DFT results

* LaCo2SiGe (I4mm): r²SCAN density 7.190 g/cm³, mean distance to the nearest neighbour 2.456 Å, mean distance from Ge to its 4 nearest neighbours 2.346 Å, mean distance from Si to its 4 nearest neighbours 2.260 Å
* HfZrNbN3 (P6_3mc): r²SCAN density 9.814 g/cm³, mean distance to the nearest neighbour 2.229 Å, lattice constant a 3.096 Å, lattice constant c 16.50 Å, mean distance from the Nb site to its 6 nearest neighbours 2.231 Å
* AuAs (Imma): GGA-PBEsol density 11.45 g/cm³, mean distance to the nearest neighbour 2.526 Å, lattice constant a 3.628 Å, lattice constant b 10.30 Å, mean distance from the As site to its 4 nearest neighbours 2.526 Å
* Nb4V3WAl4 (P2/m): r²SCAN density 7.146 g/cm³, mean distance to the nearest neighbour 2.665 Å, lattice constant a 4.993 Å, lattice constant b 5.155 Å, lattice constant c 7.369 Å, β of the conventional cell 90.51 °
* Ti4InC2As (P-6m2): r²SCAN density 5.938 g/cm³, mean distance to the nearest neighbour 2.310 Å, lattice constant a 3.165 Å, lattice constant c 13.06 Å, mean distance from the Ti site to its 3 nearest neighbours 2.144 Å
* Cr2CP2 (R-3m): rVV10 density 5.219 g/cm³, mean distance to the nearest neighbour 2.186 Å, lattice constant a 3.013 Å, lattice constant c 21.61 Å, mean distance from the Cr site to its 3 nearest neighbours 2.019 Å
* Y2CuPt (Fm-3m): r²SCAN density 8.665 g/cm³, mean distance to the nearest neighbour 3.006 Å, lattice constant a 6.942 Å, mean distance from the Pt site to its 8 nearest neighbours 3.006 Å
* MgHf2Ir3 (P4/mmm): r²SCAN density 15.92 g/cm³, mean distance to the nearest neighbour 2.761 Å, lattice constant a 3.149 Å, lattice constant c 10.07 Å, mean distance from the Hf site to its 12 nearest neighbours 2.913 Å
* Ir6Pb5Ge (R32): r²SCAN density 15.48 g/cm³, mean distance to the nearest neighbour 2.609 Å, lattice constant a 7.013 Å, lattice constant c 17.09 Å, mean distance from Pb to its 6 nearest neighbours 2.786 Å, mean distance from Ge to its 6 nearest neighbours 2.531 Å
* KAuS (Cmcm): r²SCAN density 5.381 g/cm³, mean distance to the nearest neighbour 2.619 Å, lattice constant a 6.319 Å, lattice constant b 7.849 Å, lattice constant c 6.674 Å, mean distance from the K site to its 13 nearest neighbours 3.560 Å [measured: a = 6.304, b = 7.85, c = 6.52 Å (diffraction, on the paper's own axes)]
* Ac4N2SeO2 (C2/m): GGA-PBEsol density 8.033 g/cm³, mean distance to the nearest neighbour 2.538 Å, lattice constant a 13.13 Å, lattice constant b 3.936 Å, lattice constant c 10.49 Å, β of the conventional cell 127.0 °
* TiRuW2N4 (Pmm2): r²SCAN density 11.51 g/cm³, mean distance to the nearest neighbour 2.117 Å, lattice constant a 2.777 Å, lattice constant b 2.858 Å, lattice constant c 10.41 Å, mean distance from the Ru site to its 6 nearest neighbours 2.279 Å
* zinc-blende CdSe (F-43m), -1% biaxial strain in the (110) plane: r²SCAN density 5.550 g/cm³, mean distance to the nearest neighbour 2.647 Å, shortest distance from Se to its first shell of neighbours 2.647 Å, longest distance from Se to its first shell of neighbours 2.652 Å, strain normal to the (110) plane 1.034 % [measured: unstrained CdSe (zinc blende, F-43m): density = 5.66 g/cm³]
* ordered Hf0.5Zr0.5SnS4 (Cm): r²SCAN+D3(BJ) density 4.610 g/cm³, mean distance to the nearest neighbour 2.556 Å, lattice constant a 24.60 Å, lattice constant b 3.656 Å, lattice constant c 6.331 Å, β of the conventional cell 104.9 °
* Ti3NbN2 (Imm2): r²SCAN density 5.690 g/cm³, mean distance to the nearest neighbour 2.048 Å, lattice constant a 4.089 Å, lattice constant b 4.296 Å, lattice constant c 8.790 Å, mean distance from the Nb site to its 3 nearest neighbours 2.138 Å
* Y3LuGa4 (Cm): r²SCAN density 6.383 g/cm³, mean distance to the nearest neighbour 2.808 Å, lattice constant a 8.625 Å, lattice constant b 8.084 Å, lattice constant c 5.792 Å, β of the conventional cell 111.8 °
* chalcopyrite Ga2PAs (I-42d): r²SCAN density 4.748 g/cm³, mean distance to the nearest neighbour 2.387 Å, lattice constant a 5.559 Å, lattice constant c 11.11 Å, mean distance from the Ga site to its 4 nearest neighbours 2.407 Å
* Pt3GeSi2 (C222): GGA-PBEsol density 12.44 g/cm³, mean distance to the nearest neighbour 2.480 Å, lattice constant a 5.702 Å, lattice constant b 5.808 Å, lattice constant c 5.755 Å, mean distance from the Ge site to its 4 nearest neighbours 2.531 Å
* Nb2CuAg3 (P-6m2): r²SCAN density 9.744 g/cm³, mean distance to the nearest neighbour 2.638 Å, lattice constant a 4.595 Å, lattice constant c 5.340 Å, mean distance from Cu to its 11 nearest neighbours 2.822 Å, mean distance from Ag to its 11 nearest neighbours 2.831 Å
* B20 ruthenium monosilicide, uniaxial [110] strain of +0.5%: HSE density 8.330 g/cm³, mean distance to the nearest neighbour 2.363 Å, shortest distance from Si to its first shell of neighbours 2.360 Å, longest distance from Si to its first shell of neighbours 2.927 Å, mean transverse strain -0.131 % [measured: unstrained RuSi (cubic, T^4, P213): density = 8.3 g/cm³]
* Cs2MgI3Cl (Immm): r²SCAN density 3.996 g/cm³, mean distance to the nearest neighbour 3.082 Å, lattice constant a 5.116 Å, lattice constant b 5.940 Å, lattice constant c 19.32 Å, mean distance from Cl to its nearest neighbour 2.558 Å
* CaBeGe (F-43m): r²SCAN density 3.201 g/cm³, mean distance to the nearest neighbour 2.737 Å, lattice constant a 6.321 Å, mean distance from the Be site to its 4 nearest neighbours 2.737 Å
* MgRuAgSi (F-43m): r²SCAN density 7.502 g/cm³, mean distance to the nearest neighbour 2.658 Å, lattice constant a 6.139 Å, mean distance from the Ag site to its 8 nearest neighbours 2.658 Å
* ordered AgGa0.5Al0.5O2 (P-6m2): r²SCAN density 6.803 g/cm³, mean distance to the nearest neighbour 1.994 Å, lattice constant a 2.931 Å, lattice constant c 24.70 Å, mean distance from the Ag site to its 2 nearest neighbours 2.106 Å